Computed values

[DFT-PBEsol] orthorhombic Sn (Cmcm, #63), -1.5% isotropic strain within the (001) plane: mean atomic volume = 37 Å^3/atom [expt.: unstrained Sn (I41/amd): volume 27.05 Å³/atom (diffraction)]
[rev-vdW-DF2] trigonal HfPtVS6 (P312, #149): mean atomic volume = 20 Å^3/atom
[SevenNet-0 (machine-learned potential)] rhombohedral Ti2FeCoSb2 (R3m, #160): mean atomic volume = 17 Å^3/atom
[MS1] rhombohedral Al6MoO12 (R-3, #148): mean atomic volume = 9 Å^3/atom
[BEEF-vdW] tetragonal Cu4Ru2NiAl9 (P4mm, #99): mean atomic volume = 14 Å^3/atom
[DFT-PBEsol] hexagonal YbPd3B2 (P6/mmm, #191): mean atomic volume = 13 Å^3/atom
[DFT-PBEsol] tetragonal Na2CuSbS4 (I-42m, #121): mean atomic volume = 24 Å^3/atom
[r²SCAN+rVV10] triclinic C2H8ClNOSn (P-1, #2): mean atomic volume = 11 Å^3/atom
[DFT-PBEsol] InAlO3 (R3c), -3% biaxial strain in the (10-10) plane: mean atomic volume = 10 Å^3/atom
[DFT (LDA)] orthorhombic MnO3Cl (Cmc21, #36), external pressure of 4 GPa: mean atomic volume = 13 Å^3/atom
[MS1] cubic TiRuRhIn (F-43m, #216): mean atomic volume = 15 Å^3/atom
[r²SCAN+D3(BJ)] monoclinic Sb2Ga2SSe5 (Cm, #8): mean atomic volume = 24 Å^3/atom
[DFT-PBEsol] In3Y4BN8 (P3m1): mean atomic volume = 16 Å^3/atom
[DFT-PBEsol] tetragonal Hf3Ti3Ru4Ir2 (P4/mmm, #123): mean atomic volume = 16 Å^3/atom
[vdW-DF] monoclinic Sc3Ni4Zn2 (C2/m, #12): mean atomic volume = 16 Å^3/atom
[r²SCAN+D3(BJ)] triclinic C16H11IO (P1, #1), external pressure of 1 GPa: mean atomic volume = 10 Å^3/atom